DFT results

BiAlSn2O6 in Fm-3m, at 6 gigapascals; r2SCAN; unit-cell edge length a 7.866 Å; mass density 7.771 g/cm³; mean distance to the closest neighbouring atom 2.076 Å; avg. NN distance at the Sn site (12 neighbors) 2.782 Å
K2Cr9O19 in C2/m; PBE+U; heat of formation -1.88 eV per atom
beta-tetraphosphorus pentasulfide, applied [100]–[010] shear of +1.8%; rev-vdW-DF2 (remark: doubtful); CBM effective mass 0.85 m₀
ordered Zn0.5Cd0.5Se in P3m1, +2.4% biaxial strain parallel to (0001); r2SCAN; orientationally averaged effective hole mass (harmonic average) 0.295 m₀
NiFe2NO in I4mm, -2.4% biaxial strain parallel to (100); SevenNet-0 (machine-learned potential); strain energy Es 22.14 meV per atom; direction-averaged in-plane stress σip (positive for tension) -15.24 GPa
ordered Mo0.75W0.25S2 in Imm2, +1% biaxial strain parallel to (010); LDA; mean atomic volume 17.2 A^3/atom
alpha-tungsten trioxide in P4/nmm; PBE; mean atomic volume 14.3 A^3/atom [experimental value: volume 13.83 Å³/atom (diffraction)]
tin diselenide, nanosheet, lattice fixed to that of SnS2; PBE; ionization potential 5.58 eV
Ni3Cr4LiO12 in Im-3; PBE+U; net magnetization 0.65 μB/atom
BiNiLu in F-43m, lattice fixed to that of LuNiSb; PBE0; net magnetization 0.00 μB/atom
cubic perovskite AgNiF3; PBEsol (remark: doubtful); mean atomic volume 11.8 A^3/atom
neodymium orthoferrite in Pm-3m, at 15 gigapascals; PBEsol (remark: not the ground state); unit-cell edge length a 3.686 Å; mass density 8.228 g/cm³; mean distance to the closest neighbouring atom 1.995 Å; minimum first-shell distance around Nd 2.606 Å; longest Nd–neighbour distance in the first coordination sphere 2.606 Å; relative volume change -6.364 % [experimental value: NdFeO3 (Pnma) at ambient pressure: density 6.96 g/cm³ (single crystal, X-ray density, X-ray diffraction)]
AlIn2Y2N5 in R-3m, +2% biaxial strain parallel to (0001); PET-OMAD-S (machine-learned potential); mean atomic volume 12.7 A^3/atom
Zr2Ni2In in P4/mbm; WC (remark: doubtful: it includes the strain energy of another functional's geometry); heat of formation -0.56 eV per atom
delta-molybdenum mononitride in P63mc, under uniaxial strain of -2% in the [0001] direction; PBEsol; uniaxial stress (tension positive) -12.63 GPa
SnSiGeO6 in P2; MACE-MPA-0 (machine-learned potential) (remark: without LO-TO splitting); top zone-centre optical mode 1029 cm-1
Mg4YbSrSb4 in P2/m; HSE06 (remark: doubtful: the step to a band edge, which was taken from another method's bands, may not hold here; 4f levels left out); computed Eg 1.15 eV
TiCr2NbO8 in Cmmm; optB88-vdW (remark: doubtful: it includes the strain energy of another functional's geometry); heat of formation -2.86 eV per atom
ordered CdSe0.5Te0.5 in R3m; PBEsol; mean atomic volume 31.2 A^3/atom
hexagonal nickel antimonide, +2% biaxial strain parallel to (0001); rSCAN; computed Eg 0.00 eV
TiSnPb2O6 in Fm-3m; WC; computed min. direct gap 2.397 eV
hexagonal-diamond Ge in P63/mmc, +3% uniaxial strain along [11-20]; rev-vdW-DF2; lowest optical phonon frequency at Γ (imaginary shown as negative) 46.61 cm-1
Ga2ScYO6 in R3; MACE-MPA-0 (machine-learned potential) (remark: without LO-TO splitting); top zone-centre optical mode 635 cm-1
ordered W0.75Mo0.25S0.75Se1.25 in Cm, -1.6% biaxial strain parallel to (100); PBE+D3(BJ); strain energy Es 8.112 meV per atom; direction-averaged in-plane stress σip (positive for tension) -4.300 GPa
β-tin silicon in I41/amd; PBE; near-Fermi-level density of states (DOS, window half-width ≈ 0.2 eV) 0.361 states/eV per atom; mean magnitude of the group velocity on the Fermi surface 12.46 10⁵ m/s; polycrystalline shear modulus in the Voigt-Reuss-Hill approximation 51.35 GPa; Hill Young's modulus EH 132.8 GPa; energy relative to the diamond cubic phase 289.6 meV per atom [experimental value: Si (Fd-3m): shear modulus 64.5 GPa; Si (diamond, Fd-3m): Young's modulus 160 GPa]
ordered ZnS0.75Se0.25 in P3m1; PBE+D3(BJ); mean atomic volume 20.0 A^3/atom
W4Ti in C2/m; PBEsol; mean atomic volume 15.6 A^3/atom
GaFe3Mn3Ge in P4mm; MACE-MPA-0 (machine-learned potential); C44 103.0 GPa
rock-salt neodymium monosulfide, -2% biaxial strain parallel to (001); PBE; mean atomic volume 23.3 A^3/atom [experimental value: unstrained NdS (Fm-3m): volume 22.92 Å³/atom (diffraction)]
cubic cadmium selenide in F-43m; PBEsol; mass density 5.650 g/cm³; mean distance to the closest neighbouring atom 2.634 Å; unit-cell edge length a 6.082 Å; avg. NN distance at the Se site (4 neighbors) 2.634 Å [experimental value: density 5.66 g/cm³ (zinc blende), a = 6.05 Å (sphalerite, 298 K)]
Cu in Fm-3m; SevenNet-0 (machine-learned potential); polycrystalline shear modulus in the Voigt-Reuss-Hill approximation 37.86 GPa; Hill Young's modulus EH 104.4 GPa; C11 175.9 GPa; C12 126.7 GPa; C44 50.52 GPa; VRH Poisson's ratio 0.378 [experimental value: shear modulus 45 GPa (fcc), Young's modulus 117 GPa (hard temper), C11 169 GPa (cubic, 298 K), C12 123 GPa (fcc, single crystal, 298 K), C44 75.1 GPa (fcc, single crystal, 298 K), Poisson's ratio 0.34 (fcc, 298 K)]
Cu2CoSnSe4 in I-42m, -1.2% biaxial strain in the (110) plane; r2SCAN; near-Fermi-level density of states (DOS, window half-width ≈ 0.2 eV) 0.167 states/eV per atom; spin polarization near the Fermi level 0.00 %; highest spin moment of any atom 2.184 μB